Calculated properties

LaH2I (space group R-3m, no. 166) / PBEsol+D3(BJ) / heat of formation -1.24 eV/atom
In2Ag2Au7 (space group C2/m, no. 12), -0.5% uniaxial strain along [001] / PBEsol / average DOS within approximately ±0.4 eV of the Fermi level 0.320 states/eV per atom
Ir3MoSi5 (space group P3m1, no. 156) / PBEsol (remark: without LO-TO splitting) / ω_max(Γ) 368 cm⁻¹
PtMnP (space group P4/nmm, no. 129) / PBEsol / average volume per atom 13.6 A^3/atom
Fe2NaSb2 (space group I4/mmm, no. 139), +1.6% uniaxial strain along [100] / PET-OMat-S (machine-learned potential) / energy relative to the unstrained structure -0.050 meV atom⁻¹ / uniaxial normal stress (compression negative) 0.031 GPa
ZrO2 (space group Pbcn, no. 60) / PBEsol / heat of formation -3.52 eV/atom; vs experiment: ZrO2 (monoclinic, P21/c): formation enthalpy -258.5 kcal/mol (298 K)
CoHfGe (space group Pnma, no. 62), -2.4% biaxial strain in the (001) plane / r2SCAN / direction-averaged in-plane stress σ_ip (positive for tension) -7.073 GPa
ZnCaSrP2 (space group Cmc2_1, no. 36), -3% biaxial strain in the (001) plane / HSE06 / lattice parameter a 4.032 Å / length of lattice vector b 15.72 Å / cell length c 7.205 Å / crystal density 3.709 g/cm³ / mean nearest-neighbour (NN) spacing 2.622 Å / minimum distance from P to its nearest neighbors 2.397 Å
SiSSe (space group I-4m2) / HSE06+D3 / total-energy difference E − E(ordered Pmm2) 0.123 meV atom⁻¹
NbSn3S2Se6 (space group P2/m), -1.5% uniaxial strain along [001] / r2SCAN+rVV10 / average DOS within approximately ±0.4 eV of the Fermi level 0.226 states/eV per atom / energy relative to the unstrained structure 1.957 meV atom⁻¹ / uniaxial normal stress (compression negative) -1.630 GPa
Si5C3 (space group P-4m2, no. 115) / PBEsol / average volume per atom 13.1 A^3/atom
Al2TiLaO6 (space group P-3m1, no. 164) / MACE-MPA-0 (machine-learned potential) / frequency of the lowest Γ-point optical mode (negative values denote imaginary frequencies) 91.16 cm⁻¹
CoAl (space group P213) / r2SCAN / crystal density 6.080 g/cm³ / mean nearest-neighbour (NN) spacing 2.357 Å / lattice parameter a 4.544 Å / average nearest-neighbor distance at the 7-coordinate Co site 2.436 Å; vs experiment: CoAl (cubic, Pm-3m): density 6.04 g/cm³ (theoretical density)
CuKCsBrCl6 (space group P4_2/mmc, no. 131) / r2SCAN / electron effective mass 0.35 m₀
SnNi6Sr2 (space group C2/m, no. 12) / WC / average DOS within approximately ±0.2 eV of the Fermi level 0.981 states/eV per atom
In3Mn2 (space group P4/m, no. 83) / MACE-MPA-0 (machine-learned potential) (remark: not the ground state) / heat of formation 0.22 eV/atom
Pt2Si (space group P6_3/mmc, no. 194) / PBEsol / heat of formation -0.47 eV/atom; vs experiment: Pt2Si (I4/mmm): formation enthalpy -213.4 kJ/mol
SiO2 (space group I4_1/amd, no. 141), started as anatase / SCAN+rVV10 / heat of formation -2.94 eV/atom; vs experiment: SiO2 (P3221): formation enthalpy -910.6 kJ/mol (298.15 K, CODATA key value)
rock-salt CdS (space group Fm-3m, no. 225), +2.4% biaxial strain in the (111) plane / HSE06 / theoretical direct band gap 2.299 eV / energy relative to the unstrained structure 8.991 meV atom⁻¹ / direction-averaged in-plane stress σ_ip (positive for tension) 3.078 GPa; vs experiment: unstrained CdS (wurtzite, P63mc): band gap 2.45 eV
PbCoNb (space group P-62m, no. 189) / OFR2 / magnetic moment 0.21 Bohr magnetons per atom
PtB (space group I4_1/amd, no. 141) / HISS / theoretical band gap 0.00 eV
SnS2 (space group R-3m, no. 166), -2.4% uniaxial strain along [1-100] / B1WC / theoretical band gap 2.02 eV; vs experiment: unstrained SnS2 (P-3m1): band gap 2.17 eV
Sn2NbS6 (space group P-31m, no. 162) / HSE06 (remark: doubtful: it includes the strain energy of another functional's geometry) / heat of formation -0.56 eV/atom
In3Rh4Sc (space group R-3m, no. 166) / MACE-MPA-0 (machine-learned potential) / average volume per atom 16.9 A^3/atom
Nb2AuC (space group P63/mmc), +1% biaxial strain in the (11-20) plane / r2SCAN / average DOS within approximately ±0.2 eV of the Fermi level 0.516 states/eV per atom / energy relative to the unstrained structure 2.971 meV atom⁻¹ / direction-averaged in-plane stress σ_ip (positive for tension) 3.327 GPa
Fe4LaCaGe4 (space group P4/mmm, no. 123) / HSEsol / magnetic moment 1.15 Bohr magnetons per atom
SrCaNi4F12 (space group C2/m) / HLE16 / maximum local spin moment 1.637 μB
BiCeTe (space group P4/nmm, no. 129), -4.5% biaxial strain in the (100) plane, other dimensions held / BEEF-vdW / magnetic moment 0.26 Bohr magnetons per atom
Y3ZnGa2 (space group I4/mmm), -3% biaxial strain in the (001) plane / r2SCAN / lattice parameter a 4.884 Å / cell length c 22.24 Å / crystal density 5.904 g/cm³ / mean nearest-neighbour (NN) spacing 3.051 Å / minimum distance from Y to its nearest neighbors 3.040 Å / maximum first-shell bond length around yttrium 3.091 Å
Rb2TeBr2Cl2I2 (space group C2/m, no. 12), -4.5% uniaxial strain along [010], other dimensions held / PBEsol (remark: doubtful) / electron effective mass 0.37 m₀
C5H8Se3 (space group C2/c, no. 15), on the lattice of C5H8Te3 / HSE06+D3 / mean nearest-neighbour (NN) spacing 1.276 Å / average distance from the Se site to its first coordination shell 1.891 Å
SrGeTe2 (space group P4/mmm) / PET-OMAD-S (machine-learned potential) (remark: without LO-TO splitting) / ω_max(Γ) 171 cm⁻¹